Calculated properties

Task: estimate the HSE06+D3 result for calomel (HgCl).
Answer: average volume per atom 27 Å^3/atom
Measurements on it find a volume of 27.35 Å³/atom (diffraction).

Q: What does r2SCAN give for Zn2In(BO3)Cl2 [R32, rhombohedral]?
A: The average volume per atom is 21 Å^3/atom.

Q: What does r2SCAN give for YOs2Si2 [I4/mmm, tetragonal]?
A: The formation energy from the elements is -0.8 eV atom⁻¹.

Task: estimate the r2SCAN+rVV10 result for Cd(NO3)Br [Cc, monoclinic].
Answer: mass density 3.98 g/cc and atomisation energy per atom 3.38 eV atom⁻¹

Task: estimate the r2SCAN result for KGa2AlF6 [Fm-3m, cubic].
Answer: formation energy from the elements -2.7 eV atom⁻¹

Task: estimate the r2SCAN result for vaterite-type SmBO3 [C2/c, monoclinic].
Answer: formation energy from the elements -3.3 eV atom⁻¹

Q: What does r2SCAN give for LuCuSnS3 [Cmcm, orthorhombic]?
A: The net magnetization is 0.0 Bohr magnetons per atom.

Task: estimate the HSE06 result for RbNbS2 [R3m, rhombohedral].
Answer: theoretical minimum vertical gap between the valence and conduction bands 1.53 eV

Q: What does HSE06+D3 give for Zr3Po3Cl14 [P2, monoclinic]?
A: The average volume per atom is 28 Å^3/atom.

Q: What does r2SCAN with spin-orbit coupling give for PbBiInS3 [P3m1, trigonal]?
A: The spin splitting at the bottom of the conduction band with the r2SCAN meta-GGA is 218 meV, the r2SCAN spin splitting at the valence band maximum is 192 meV and the valley splitting at the valence band maximum (r2SCAN) is 192 meV.

Q: What does PBEsol give for CsSc3Bi2Te2 [R-3m, rhombohedral]?
A: The intrinsic resistivity at 300 K is 52 micro-ohm cm.

Q: What does r2SCAN give for β-SbO2 [C2/c]?
A: The theoretical Kane parameter E_p for the transition across the lowest direct bandgap is 0.09 eV.

Task: estimate the r2SCAN result for Mg2CoCuAl4 [Amm2].
Answer: average volume per atom 16 Å^3/atom

Task: estimate the r2SCAN result for hexagonal Pt2Si.
Answer: mass density 15.90 g/cc, energy above the convex hull of competing phases 122 meV per atom, atomisation energy per atom 5.99 eV atom⁻¹ and electronic DOS g(E_F) 0.18 per eV per atom
In the lab, it shows a density of 16.271 g/cm³ (β, Fe2P type, X-ray density).

Task: estimate the HSE06+D3 result for HgHCO2 [C2/m, monoclinic].
Answer: theoretical minimum vertical gap between the valence and conduction bands 4.45 eV, mass density 5.32 g/cc and energy above the convex hull of competing phases 265 meV per atom

Q: What does PBEsol give for the (100) surface of PrPd5Zn2 [I4/mmm]?
A: The work function is 4.1 eV.